Simulation summary

- ordered PbS0.5Se0.5 [P4/nmm], +2.25% shear deformation between [100] and [001]: LDA calculated band gap 0.0 eV; vs experiment: unstrained PbS0.5Se0.5 (alloy, Fm-3m): band gap = 0.33 eV (300 K)
- Co1 Fe1 K2 Se4 [C2]: MACE-MPA-0 (machine-learned potential) shear modulus (Hill average) 7.19 GPa, Young's modulus (Hill average) 19.12 GPa, Poisson's ratio (Hill average) 0.329, longitudinal speed of sound in a polycrystal 2.681 km/s, transverse speed of sound in a polycrystal 1.352 km/s, elastic Debye temperature 150.7 K
- Ga4SSe2Te3, sheet: PBE (remark: doubtful) electron affinity 4.2 eV
- MnRu2CoGe2 [P3m1]: PBEsol density 9.997 g/cm³, mean distance to the nearest neighbour 2.493 Å, lattice constant a 4.133 Å, lattice constant c 5.180 Å, mean distance from the Ru site to its 14 nearest neighbours 2.727 Å
- Pd1 Si4 Ti3 [Pm]: PBEsol formation energy -0.6 eV/atom
- ordered ZnGa1.75Al0.25 [Amm2], in the unit cell of Au4Ga7Al: WC calculated band gap 0.0 eV
- fluorite-type HgF2: PET-OMAD-S (machine-learned potential) volume 14 Å³/atom; vs experiment: volume = 14.17 Å³/atom (diffraction)
- SiSn [P63mc]: PBE formation energy 0.2 eV/atom
- Co2 Li1 Sn1 [Fm-3m]: PBEsol density 8.068 g/cm³, mean distance to the nearest neighbour 2.534 Å, lattice constant a 5.853 Å, mean distance from the Co site to its 8 nearest neighbours 2.534 Å
- quadruple perovskite CaCu3Mn4O12: LDA density of states within about 0.4 eV of the Fermi level 0.305 states/eV per atom, spin polarisation near the Fermi level 14.63 %, largest spin moment on one atom 2.179 μB
- cubic BaZrO3 [Pm-3m], P = 4 GPa: LDA (remark: without LO-TO splitting) highest zone-center phonon frequency 554 cm-1; vs experiment: BaZrO3 (cubic perovskite, Pm-3m) at ambient pressure: highest zone-centre phonon = 516 cm⁻¹ (single crystal, infrared reflectivity with Kramers-Kronig analysis)
- Os1 Se2 [Pnnm]: PBE shear modulus (Hill average) 84.41 GPa, Young's modulus (Hill average) 208.1 GPa
- Co1 Si1 Ti1 [P-62m], uniaxial strain ε = +1% along [1-100]: PBEsol volume 13 Å³/atom
- Mn1 S2 Zn1 [Cm]: PET-OMat-S (machine-learned potential) bulk modulus 62 GPa
- Hf1 O4 V1 [P-4m2]: LAK largest spin moment on one atom 1.101 μB
- Ta3Al5 [Pmmm], +2% biaxial strain in the (001) plane: PBE calculated band gap 0.0 eV
- Hf1 O6 Ti1 Zr1 [P3m1]: PBE calculated smallest direct gap 2.047 eV
- hexagonal La2O2S [P-3m1]: PBEsol density 5.915 g/cm³, mean distance to the nearest neighbour 2.520 Å, lattice constant a 4.016 Å, lattice constant c 6.871 Å, mean distance from the La site to its 4 nearest neighbours 2.402 Å; vs experiment: density = 5.77 g/cm³, a = 4.04 Å (hexagonal)
- Pb2ZrSnO6 [Pmm2], +1.5% uniaxial strain along [100], other dimensions held: mBJ mean electron effective mass 0.39 m_e
- ordered Zn0.75Hg0.25S0.75Se0.25 [Pm]: Stillinger-Weber (force field) shear modulus (Hill average) 27.54 GPa, Young's modulus (Hill average) 73.65 GPa, Poisson's ratio (Hill average) 0.337, longitudinal speed of sound in a polycrystal 4.546 km/s, transverse speed of sound in a polycrystal 2.253 km/s, elastic Debye temperature 269.2 K
- ordered PdGe0.25Si0.75 [P21]: PBEsol formation energy -0.6 eV/atom
- Co3 Ge2 Nb3 Si1 [P-6]: PBE (remark: doubtful: it includes the strain energy of another functional's geometry) formation energy -0.4 eV/atom
- L10 FeNi, +2% (001) biaxial strain, out-of-plane dimension fixed: PBEsol (remark: without LO-TO splitting) highest zone-center phonon frequency 281 cm-1
- Br6 Mg1 Pb1 Sn1 [P312]: HSE06@PBE calculated band gap 2.5 eV
- Ag6 Co5 Ir1 [P3m1]: PET-OMat-S (machine-learned potential) volume 15 Å³/atom
- Mg1 O4 Sn3, sheet: r2SCAN calculated smallest direct gap 3.131 eV
- Li3 Zn1 [Fm-3m]: revPBE+SOC density of states within about 0.2 eV of the Fermi level 0.451 states/eV per atom, mean Fermi velocity 7.497 10⁵ m/s
- Ge2 Ir3 Ni1 Si2 [Pm]: PET-OMat-S (machine-learned potential) formation energy -0.5 eV/atom
- ordered Sn0.5Ge2.5N4 [F-43m]: HSE06@PBE calculated smallest direct gap 2.584 eV
- Cl6 Mn1 Ti1, sheet, +2.4% in-plane biaxial strain: PBEsol largest spin moment on one atom 4.217 μB, energy relative to the unstrained cell 2.329 meV/atom, mean in-plane stress, positive in tension 0.645 N/m
- marcasite FeS2: r2SCAN hole mass (harmonic mean over directions) 0.777 m_e
- Co1 Ni2 Sn1 [Fm-3m]: rSCAN calculated band gap 0.0 eV